When unstrained LaO (NaCl type, Fm-3m) is measured, the band gap is 0 eV (metallic, no gap). When LaO (space group Fm-3m) (on the lattice of CeO) is calculated with MS2, the calculated bandgap energy is 0.00 eV.
We ran HSE06@PBE on GeSiN2O (space group Cc, no. 9) (biaxially strained by -3% in the (010) plane) and found that its calculated bandgap energy is 5.76 eV.
Measurements on MnAu2 (CaC2 type, I4/mmm) at ambient pressure find an ordered moment of 3 μB (for Mn). We ran DFT-PBEsol on MnAu2 (space group I4/mmm, no. 139) (pressure: 15 GPa) and found that its electronic DOS in a window of about ±0.2 eV centered on the Fermi energy is 0.299 states/eV per atom, its average band velocity magnitude at E_F is 8.143 10⁵ m/s, its spin polarization P close to the Fermi level is 1.20 % and its largest local magnetic moment (spin contribution) is 3.754 μ_B.
Measurements on Al0.5Ga0.5N (alloy, P63mc) find an electronic permittivity of 4.4 (film, in the basal plane, infrared ellipsometry). When GaAlN2 (space group P4/mmm, no. 123) (biaxially strained by -1.6% in the (001) plane) is calculated with DFT-PBEsol, the lowest zone-centre optic mode frequency (negative when imaginary) is 234.4 cm-1, the average electronic part of the relative permittivity is 6.365, the static refractive index n(0) averaged over directions is 2.523 and the double refraction (n_e − n_o) is 0.044.
In the lab, AgInSe2 (I-42d) shows a volume of 27.27 Å³/atom (diffraction). We ran PW91 on AgInSe2 (space group I4/mcm) and found that its volume per atom is 24.4 Å^3/atom.
Measurements on TiO2 (P42/mnm) find a shear modulus of 111 GPa (rutile) and a Young's modulus of 290 GPa (rutile). When rutile TiO2 (space group P42/mnm) is calculated with GFN1-xTB (tight binding), the shear modulus (VRH average) is 87.76 GPa, the E_VRH is 219.2 GPa and the structural energy difference relative to the C2/m form is 6.67 meV per atom.
We ran DFT (r2SCAN) on Sr2TiNbO6 (space group P4/mmm, no. 123) and found that its electronic DOS in a window of about ±0.2 eV centered on the Fermi energy is 0.219 states/eV per atom.
We ran PET-OMat-S+D3(BJ) (machine-learned potential) on In2Ga3Sb5 (space group I-4m2) (+0.8% biaxial strain in the (001) plane) and found that its strain-induced change in total energy is 0.726 meV per atom and its direction-averaged in-plane stress σ_ip (positive for tension) is 0.453 GPa.
When Na4MnN2S (space group P4/mmm, no. 123) (pressure: 3 GPa) is calculated with rSCAN, the electronic DOS in a window of about ±0.2 eV centered on the Fermi energy is 0.230 states/eV per atom.
When Zr2WMoS8 (space group Pm, no. 6) (biaxially strained by +2% in the (001) plane) is calculated with GFN1-xTB (tight binding) (remark: doubtful: it relaxed to a cell whose proportions differ from the given one's by over 8%), the volume per atom is 19.7 Å^3/atom.
When Na2AgSbBr6 (space group Fm-3m, no. 225) is calculated with DFT-PBEsol, the formation energy from the elements is -0.93 eV per atom.
We ran SevenNet-l3i5 (machine-learned potential) on ZrSiC2 (space group P63mc, no. 186) and found that its formation energy from the elements is 0.08 eV per atom.